First-principles data

DFT (r2SCAN) run on Mg2C3 (space group C2/m) finished: E_f = 0.1 eV/atom [measured: Mg2C3 (Pnnm): formation enthalpy = 79.5 kJ/mol (298 K)]
DFT (r2SCAN) run on Ba2SnS4 (space group P21/c), (010) surface finished: E_surf = 0.3 J m⁻²
DFT (r2SCAN) run on ZnSn(BO3)2 (space group R-3) finished: bulk elastic modulus = 170 GPa
DFT (r2SCAN) run on In2GeS (space group I-42d), (1 0 1) slab finished: E_surf = 0.6 J m⁻²
r2SCAN+rVV10 run on hexagonal LiI finished: theoretical electronic band gap = 5.0 eV [measured: LiI (P63mc): optical gap = 6.12 eV (film, exciton spectrum)]
DFT (r2SCAN) run on SrAu3Ga4 (space group P4/mmm) finished: bulk elastic modulus = 79 GPa
r2SCAN+rVV10 run on Rb2AsCl5 (space group I4mm), (2 1 3) slab finished: E_surf = 0.2 J m⁻²
r2SCAN+U run on NiMnF6 (space group R-3), (01-12) slab finished: E_surf = 0.5 J m⁻²
DFT (r2SCAN) run on Sr2H3I (space group P-3m1), (0001) slab finished: E_surf = 0.4 J m⁻²
r2SCAN+rVV10 run on CaAl2As2 (space group R-3m) finished: modulus of elasticity in shear = 45 GPa, Young's modulus E = 109 GPa
hybrid DFT (HSE06) run on YP5 (space group P21/m) finished: theoretical minimum direct band gap = 1.35 eV, theoretical band gap with SOC = 0.68 eV
DFT (r2SCAN) run on Ti3S (space group Cmcm) finished: density = 4.83 g/cm³, energy relative to competing phases = -12 meV per atom, N(EF) = 0.64 per eV per atom
DFT (r2SCAN) run on Mo3Ir (space group Pm-3n) finished: net magnetic moment μ = 0.0 μB per atom
DFT (r2SCAN) run on MgPd2Sn2 (space group P-3m1) finished: cell volume per atom = 20 Å³ per atom
r2SCAN+rVV10 run on PbSc3N2 (space group P63/mmc), (0001) slab finished: E_surf = 1.9 J m⁻²
hybrid DFT (HSE06) run on BaSn3O4 (space group P-62c) finished: theoretical electronic band gap = 2.6 eV
the RPA on formation and cohesion (on r2SCAN's orbitals) run on kotulskite (PdTe) (space group P63/mmc) finished: atomisation energy per atom within the random phase approximation (RPA) = 3.24 eV/atom, E_f (RPA) = -0.34 eV/atom [measured: cohesive energy = 626 kJ/mol (heats of formation), formation enthalpy = -37.7 kJ/mol (kotulskite, 298.15 K)]
r2SCAN with spin-orbit coupling in second variation run on Tc2FeB2 (space group P4/mbm) finished: μ_orb of the most magnetic atom (r2SCAN) = 0.064 μ_B
r2SCAN+rVV10 run on AgZn2GaSe4 (space group I-42m) finished: modulus of elasticity in shear = 23 GPa, Young's modulus E = 62.3 GPa
DFT (r2SCAN) run on ordered In0.25Al0.75N (space group Cm) finished: E_f = -1.2 eV/atom
DFT (r2SCAN) run on LaRh3B2 (space group P6/mmm), (10-11) slab finished: electron work function = 3.3 eV
DFT (LDA) run on chalcopyrite MgSiP2 (space group I-42d) finished: cell volume per atom = 20 Å³ per atom [measured: volume = 20.65 Å³/atom (diffraction)]
hybrid DFT (HSE06) run on Mg3MnTe4 (space group I-42m) finished: theoretical minimum direct band gap = 3.16 eV
DFT (r2SCAN) run on YMnAl (space group Imma) finished: modulus of elasticity in shear = 52 GPa, Young's modulus E = 125 GPa